DFT results

DFT (r2SCAN) predicts that Zn$_{\mathrm{Ga}}$ in scandium gallium arsenide Sc$_{10}$Ga$_{3}$As$_{3}$ (space group P$\bar{6}$2m) (1 in 6) has a unit-cell edge length a of 7.929 angstrom, a lattice parameter c of 5.915 angstrom, a mean distance between the dopant and its 11 nearest neighbours of 2.986 angstrom and a volumetric strain based on volume per atom of 0.060 %. DFT-PBEsol predicts that Ta2W2C3Si (space group C2/m) has a unit-cell edge length a of 11.29 angstrom, a lattice parameter b of 3.070 angstrom, a lattice parameter c of 5.643 angstrom, a mass per unit volume of 13.59 g/cc, a mean distance to the closest neighbouring atom of 2.206 angstrom and an interaxial angle β in the conventional cell of 97.48 °. rVV10 gives As$_{\mathrm{Se}}$ in ordered GeS$_{0.5}$Se$_{0.5}$ (space group P3m1) (1 in 9) a unit-cell edge length a of 3.762 angstrom, a lattice parameter c of 7.929 angstrom, a mean distance between the dopant and its 3 nearest neighbours of 2.576 angstrom and a volumetric strain based on volume per atom of -1.193 %. DFT (r2SCAN) predicts that Tl substituting for Cd in Rb2K2CdBi2 (space group R-3m) (1 in 4) has a unit-cell edge length a of 6.317 angstrom, a lattice parameter c of 30.60 angstrom, a mean distance between the dopant and its 2 nearest neighbours of 2.879 angstrom and a volumetric strain based on volume per atom of 1.950 %. DFT (r2SCAN) predicts that Rh substituting for Ir (13-fold site) in Ir3Si (space group I4/mcm) (1 in 24) has a unit-cell edge length a of 5.241 angstrom, a lattice parameter c of 7.977 angstrom, a mean distance between the dopant and its 13 nearest neighbours of 2.732 angstrom and a volumetric strain based on volume per atom of -0.134 %. DFT (r2SCAN) predicts that TiRh$_{8}$ intermetallic (space group I4/mmm) has a unit-cell edge length a of 8.103 angstrom, a lattice parameter c of 3.813 angstrom, a mass per unit volume of 11.56 g/cc, a mean distance to the closest neighbouring atom of 2.678 angstrom and a Rh–neighbour distance averaged over the 12 closest atoms of 2.701 angstrom. DFT (r2SCAN) gives Al substituting for Mg in MgNbGa2 (space group P4/mmm) (1 in 8) a unit-cell edge length a of 4.097 angstrom, a lattice parameter c of 3.902 angstrom, a mean distance between the dopant and its 12 nearest neighbours of 2.814 angstrom and a volumetric strain based on volume per atom of -0.495 %. DFT (r2SCAN) predicts that NbNi5 (space group P-1) has a unit-cell edge length a of 3.550 angstrom, a lattice parameter b of 4.411 angstrom, a lattice parameter c of 5.102 angstrom, a mass per unit volume of 9.288 g/cc, a mean distance to the closest neighbouring atom of 2.487 angstrom and a Nb–neighbour distance averaged over the 12 closest atoms of 2.552 angstrom. DFT-PBEsol gives HoPtSi (space group Pnma) a unit-cell edge length a of 6.931 angstrom, a lattice parameter b of 4.270 angstrom, a lattice parameter c of 7.319 angstrom, a mass per unit volume of 11.90 g/cc, a mean distance to the closest neighbouring atom of 2.638 angstrom and a smallest interatomic separation of 2.489 angstrom. DFT (r2SCAN) gives Sc$_{2}$ZrGa$_{2}$ intermetallic (space group P4/mbm) a unit-cell edge length a of 7.638 angstrom and a lattice parameter c of 3.435 angstrom. DFT (r2SCAN) predicts that the francium silver copper telluride FrAg$_{2}$CuTe$_{2}$ (space group C2/m) has a unit-cell edge length a of 9.494 angstrom, a lattice parameter b of 6.125 angstrom, a lattice parameter c of 8.014 angstrom, a mass per unit volume of 5.399 g/cc, a mean distance to the closest neighbouring atom of 2.774 angstrom and a Te–neighbour distance averaged over the 3 closest atoms of 2.608 angstrom. DFT (r2SCAN) gives As$_{\mathrm{In}}$ in cadmium indate (CdIn$_{2}$O$_{4}$) (space group I4$_{1}$/amd) (1 in 8) a unit-cell edge length a of 6.504 angstrom, a lattice parameter c of 9.189 angstrom, a mean distance between the dopant and its 6 nearest neighbours of 2.155 angstrom and a volumetric strain based on volume per atom of -0.170 %. DFT (r2SCAN) gives Pt$_{3}$Ag$_{2}$ intermetallic (space group P1) a unit-cell edge length a of 4.893 angstrom, a lattice parameter b of 4.904 angstrom and a lattice parameter c of 7.436 angstrom. hybrid DFT (HSE06) gives O substituting for F in LiBiF4 (space group I41/a) (1 in 16) a unit-cell edge length a of 5.272 angstrom, a lattice parameter c of 11.27 angstrom, a ⟨d$_{NN}$⟩ at the dopant site of 2.050 angstrom and a volumetric strain based on volume per atom of -0.468 %. DFT (r2SCAN) predicts that Y5PtTe4 (space group I4/mmm) has a unit-cell edge length a of 4.273 angstrom, a lattice parameter c of 31.15 angstrom, a mass per unit volume of 6.717 g/cc, a mean distance to the closest neighbouring atom of 2.946 angstrom and a smallest interatomic separation of 2.659 angstrom. DFT (r2SCAN) predicts that As$_{\mathrm{Si}}$ in scandium hafnium silicide ScHf$_{2}$Si$_{2}$ (space group P4/mbm) (1 in 12) has a unit-cell edge length a of 7.027 angstrom, a lattice parameter c of 3.700 angstrom, a mean distance between the dopant and its 9 nearest neighbours of 2.773 angstrom and a volumetric strain based on volume per atom of 0.233 %. DFT (r2SCAN) gives Co$_{\mathrm{V}}$ in magnesium vanadium oxide MgV$_{2}$O$_{4}$ (space group I4$_{1}$/amd) (1 in 8) a unit-cell edge length a of 5.902 angstrom, a lattice parameter c of 8.469 angstrom, a mean distance between the dopant and its 6 nearest neighbours of 2.085 angstrom and a volumetric strain based on volume per atom of 0.357 %. DFT (r2SCAN) gives tetragonal manganese mononitride a unit-cell edge length a of 2.973 angstrom and a lattice parameter c of 4.165 angstrom. In experiments on it, a = 2.994, c = 4.175 Å (synchrotron powder X-ray diffraction). DFT (r2SCAN) gives Bi$_{\mathrm{Si}}$ (site 1 of 3) in yttrium platinum nickel silicide Y$_{2}$PtNi$_{3}$Si$_{4}$ (space group P$\bar{4}$m2) (1 in 16) a unit-cell edge length a of 4.009 angstrom, a lattice parameter c of 9.684 angstrom, a mean distance between the dopant and its 4 nearest neighbours of 2.481 angstrom and a volumetric strain based on volume per atom of 2.558 %. DFT (r2SCAN) gives F substituting for O (next to 2 Cr and 1 Ta) in ZrTaCr2O8 (space group Cmmm) (1 in 16) a unit-cell edge length a of 6.523 angstrom, a lattice parameter b of 6.602 angstrom, a lattice parameter c of 6.200 angstrom, a mean distance between the dopant and its 3 nearest neighbours of 2.157 angstrom and a volumetric strain based on volume per atom of 1.333 %. DFT (r2SCAN) gives W$_{\mathrm{V}}$ in VTa$_{5}$CN$_{5}$ (space group P3m1) (1 in 4) a unit-cell edge length a of 2.932 angstrom, a lattice parameter c of 17.08 angstrom, a mean distance between the dopant and its 6 nearest neighbours of 2.147 angstrom and a volumetric strain based on volume per atom of 0.481 %. DFT (r2SCAN) gives ordered ZrSn$_{0.5}$Si$_{0.5}$Te (space group P$\bar{4}$m2) a unit-cell edge length a of 3.940 angstrom and a lattice parameter c of 8.825 angstrom. DFT (r2SCAN) predicts that S$_{\mathrm{P}}$ (next to 1 Al and 3 In) in Al$_{5}$In$_{2}$P$_{2}$As$_{5}$ (space group R3m) (12.5% S) has a unit-cell edge length a of 4.059 angstrom, a lattice parameter c of 69.69 angstrom, a mean distance between the dopant and its 4 nearest neighbours of 2.557 angstrom and a volumetric strain based on volume per atom of -0.053 %. DFT (r2SCAN) gives Ir$_{\mathrm{Cu}}$ in chalcopyrite copper indium sulfide (space group I$\bar{4}$2d) (1 in 8) a unit-cell edge length a of 5.556 angstrom, a lattice parameter c of 11.08 angstrom, a mean distance between the dopant and its 4 nearest neighbours of 2.307 angstrom and a volumetric strain based on volume per atom of 0.767 %.